Computed values

| Formula | Symmetry | Theory | Volume [Å³/atom] | observed |
|---|---|---|---|---|
| AuAg3As4O12 | #5 | DFT-PBE | 17.6 | - |
| Hg3Cd2ZnTe6 | #1 | MACE-MPA-0 (machine-learned potential) | 35.6 | - |
| AgO | #131 | SevenNet-l3i5 (machine-learned potential) | 15.2 | AgO (C2/c): volume 13.33 Å³/atom (diffraction) |
| BiTl2K | #225 | DFT-PBE | 34.2 | - |
| FePd | P-6m2 | DFT-PBE | 13.9 | - |
| In3GaSb4 | P-43m | DFT (LDA) | 32.2 | - |
| ordered Sn0.5Ge0.5Bi2Te4 | #12 | rev-vdW-DF2 | 33.3 | - |
| cubic TiCaO3 | - | rigid-ion Morse (force field) | 11.4 | TiCaO3 (Pnma): volume 11.17 Å³/atom (diffraction) |